At the GGA-PBEsol level, AuSnAs (R3m) (remark: without LO-TO splitting) shows a highest Γ-point phonon frequency of 271 cm-1. According to LDA, HfV4 (C2/m) (on the lattice of HfNb4) has a near-Fermi-level density of states (DOS, window half-width ≈ 0.2 eV) of 1.850 states/eV per atom. According to PBEsol+SOC, VGaF3 (Pm-3m) has a maximum atom-resolved spin moment of 2.564 μB and a maximum magnitude of the site-projected orbital moment of 0.045 μB. According to GGA-PBEsol, Sn2AsSe (R-3m) has an enthalpy of formation of -0.24 eV/atom. According to HSE, Ba2AlNbO6 (Fm-3m) (with the lattice vectors of Ba2AlBiO6) has a computed Eg (direct) of 4.503 eV. At the r²SCAN level, Mg4IrCuSn2 (P-6m2) shows a cell volume per atom of 19.3 A^3/atom. According to GGA-PBEsol, LuWO4 (P2/c) (at p = 5 GPa) has a lowest q = 0 optical phonon frequency ν_opt (minus sign if imaginary) of 90.56 cm-1. At the PET-OMat-S (machine-learned potential) level, Zn2P (Fm-3m) shows an enthalpy of formation of 0.04 eV/atom. According to HSE, LiO (P4_2/mnm) (at p = 20 GPa) has a cell volume per atom of 7.2 A^3/atom. When LiO (P63/mmc) at ambient pressure is measured, the volume is 8.47 Å³/atom (diffraction). According to BLYP, LiHfCu4 (F-43m) has an enthalpy of formation of -0.14 eV/atom. At the GGA-PBEsol level, ordered Mg0.5Zn0.5Se (I-42d) shows a lowest q = 0 optical phonon frequency ν_opt (minus sign if imaginary) of 69.70 cm-1, a mean high-frequency relative permittivity of 5.897, a lattice thermal conductivity at 300 K, averaged over x, y and z of 10.98 W/m-K, a κph(300 K) perpendicular to the c axis of 10.82 W/m-K, a c-axis component of the lattice thermal conductivity tensor at 300 K of 11.31 W/m-K and an average κL at 300 K (isotopically pure) of 11.37 W/m-K. According to GGA-PBEsol, Ca2LaNbO6 (R3) (at 16 GPa) has a lowest q = 0 optical phonon frequency ν_opt (minus sign if imaginary) of 148.8 cm-1, a mean high-frequency relative permittivity of 4.750, a static refractive index n(0) averaged over directions of 2.179 and a ne − no of -0.071. At the GFN1-xTB (tight binding) level, SnGe5C2 (R3m) (+1.5% biaxial strain in the (0001) plane, other dimensions held) shows a near-Fermi-level density of states (DOS, window half-width ≈ 0.2 eV) of 0.163 states/eV per atom, a strain energy Es of 4.028 meV atom⁻¹ and an average in-plane stress (tensile positive) of 1.871 GPa. At the r²SCAN level, ordered NaBeAs0.25P0.75 (I4mm) shows a cell volume per atom of 16.1 A^3/atom. According to GGA-PBEsol, BaZnO2 (P3_121) has a lowest q = 0 optical phonon frequency ν_opt (minus sign if imaginary) of 69.27 cm-1, a lattice thermal conductivity at 300 K, averaged over x, y and z of 2.482 W/m-K, a κph(300 K) perpendicular to the c axis of 2.374 W/m-K, a c-axis component of the lattice thermal conductivity tensor at 300 K of 2.698 W/m-K and an average κL at 300 K (isotopically pure) of 2.490 W/m-K. At the GGA-PBEsol level, BiSb3Si2O10 (P1) shows a bulk elastic modulus of 73 GPa. At the HSE level, Y2PdCuAl4 (Amm2) shows a lowest q = 0 optical phonon frequency ν_opt (minus sign if imaginary) of 108.5 cm-1. At the GGA-PBEsol level, RhCu2Al (P4mm) shows a lowest q = 0 optical phonon frequency ν_opt (minus sign if imaginary) of 150.6 cm-1, a phonon-limited basal-plane resistivity at 300 K of 8.803 micro-ohm cm, a c-axis ρe-ph at 300 K of 20.63 micro-ohm cm, an electron-phonon mass enhancement parameter λ of 0.236 and a mean free path of electrons at 300 K of 13.76 nm. At the LDA level, LaAg2Al3 (P6/mmm) (on the lattice of LaPd2Al3) shows a near-Fermi-level density of states (DOS, window half-width ≈ 0.2 eV) of 0.270 states/eV per atom. At the SevenNet-0 (machine-learned potential) level, CdPtNiPb (F-43m) shows a cell volume per atom of 18.1 A^3/atom. According to GGA-PBEsol, BaPtWO6 (P312) has a lowest q = 0 optical phonon frequency ν_opt (minus sign if imaginary) of 80.53 cm-1, a mean high-frequency relative permittivity of 5.172, a static refractive index n(0) averaged over directions of 2.274 and a ne − no of -0.557. At the r²SCAN level, Cr3Si (Fm-3m) (with the lattice vectors of Co3Si) (remark: doubtful) shows a net spin moment of 0.51 μB per atom. At the HSE level, Ti6Si2C (P-62m) shows a near-Fermi-level density of states (DOS, window half-width ≈ 0.2 eV) of 0.274 states/eV per atom. At the HISS+SOC level, In4N2PSb (Cm) shows a near-Fermi-level density of states (DOS, window half-width ≈ 0.2 eV) of 0.114 states/eV per atom.